DFT results

- cobalt boride Co2B (space group I4/mcm, #140): HSE12s (remark: doubtful: the cell isn't fully relaxed) mean atomic volume 9.3 Å³ per atom; vs experiment: volume 8.85 Å³/atom (diffraction)
- Co2Zn2SnSi (space group Amm2): r²SCAN-L electronic density of states near the Fermi level (within about 0.2 eV) 0.620 states/eV per atom
- Si2CSn (space group Pmm2, #25), at 4.5 gigapascals: GGA-PBEsol (remark: doubtful: the average over energy may be far from the value at the Fermi level itself, and can even change the other way) electronic density of states near the Fermi level (within about 0.2 eV) 0.407 states/eV per atom
- WCu7 intermetallic (space group Fm-3m, #225): GGA-PBEsol minimum optical phonon frequency ω_min at the Γ point (imaginary modes negative) 71.07 cm^-1
- magnesium zinc oxide MgZn2O3 (space group P3m1, #156), uniaxially strained by +2.4% along [11-20]: GGA-PBEsol (remark: doubtful) mean electronic dielectric constant ε∞ 4.271, direction-averaged n(0) 2.067
- cadmium tin oxide CdSn3O4 (space group I4mm, #107), at 8 gigapascals: HSE06+D3 theoretical min. direct gap 1.580 eV
- V2NbCu3 intermetallic (space group P4/mmm, #123), with the lattice vectors of V2NbIr3: GGA-PBEsol mean distance to the closest neighbouring atom 2.654 Å, average nearest-neighbor distance at the 12-coordinate Cu site 2.716 Å
- P4Se2S3 (space group C2/c, #15): rev-vdW-DF2 electron effective mass m* 0.52 m_0
- Ga3B3As4Bi2 (space group P3m1): LDA (remark: doubtful: it includes the strain energy of another functional's geometry) heat of formation 0.27 eV atom⁻¹
- yttrium titanium tantalum oxide YTiTa2O8 (space group P2, #3): HSE largest atomic spin magnetic moment 0.880 Bohr magnetons
- Mo2RhPt intermetallic (space group Cmmm, #65): r²SCAN density 13.68 g/cc, mean distance to the closest neighbouring atom 2.716 Å, unit-cell parameter a 5.432 Å, b lattice parameter 8.061 Å, cell length c 2.716 Å, average nearest-neighbor distance at the 12-coordinate Mo site 2.761 Å
- barium cobalt copper nitride Ba2CoCuN (space group P4/mmm, #123): HSE K0 60 GPa
- Ca2MnBiO6 (space group C2/m), -2.4% uniaxial strain along [010]: WC magnetization M 0.29 Bohr magnetons per atom
- yttrium chromium carbide Y2Cr2C3 (space group C2/m, #12): PET-OMat-S (machine-learned potential) heat of formation -0.37 eV atom⁻¹
- C18H14N2S4 (space group P21/c, #14): HSE06+D3(BJ) electron effective mass m* 2.72 m_0
- SnSc6GeS4 (space group C2/m, #12), uniaxially strained by -2% along [010]: r²SCAN distance from germanium to the furthest atom in its first coordination sphere 2.757 Å, mean transverse strain ε_trans 0.597 %
- Heusler Co2MnSi (space group Fm-3m, #225): SevenNet-0 (machine-learned potential) mean atomic volume 11.2 Å³ per atom; vs experiment: volume 11.09 Å³/atom (diffraction)
- Fe2Mg2Ge2N (space group C2/m, #12), under biaxial strain of +1.5% in the (010) plane: r²SCAN unit-cell parameter a 10.56 Å, b lattice parameter 3.651 Å, cell length c 6.576 Å, density 5.320 g/cc, mean distance to the closest neighbouring atom 2.076 Å, shortest bond length from N to its first coordination sphere 1.727 Å
- hafnium telluride Hf5Te4 (space group I4/m, #87), under biaxial strain of +0.5% in the (001) plane: GGA-PBEsol electronic density of states near the Fermi level (within about 0.2 eV) 0.514 states/eV per atom, E_strained − E_unstrained 0.336 meV/atom, mean in-plane normal stress in the tension-positive convention 0.459 GPa
- L12-ordered Cu3Ag: LDA K0 175 GPa
- I2Br (space group C2, #5), uniaxially strained by -1% along [100]: DD-r²SCANH (remark: doubtful: differences from other cells or methods may come from unequal k-meshes, smearings or other settings) theoretical min. direct gap 2.485 eV
- Zn2Cd3Te4Se (space group Cm, #8): SG4 directionally averaged hole effective mass (harmonic mean) 0.150 m_0
- potassium lithium strontium phosphide K2Li2SrP2 (space group R-3m, #166), -3% biaxial strain in (0001), no Poisson relaxation: GGA-PBEsol (remark: doubtful: a control may not isolate what it is meant to, or may not be quite as described) E_strained − E_unstrained 10.94 meV/atom, mean in-plane normal stress in the tension-positive convention -2.028 GPa
- TiFeGa intermetallic (space group I4mm, #107): BLYP heat of formation -0.24 eV atom⁻¹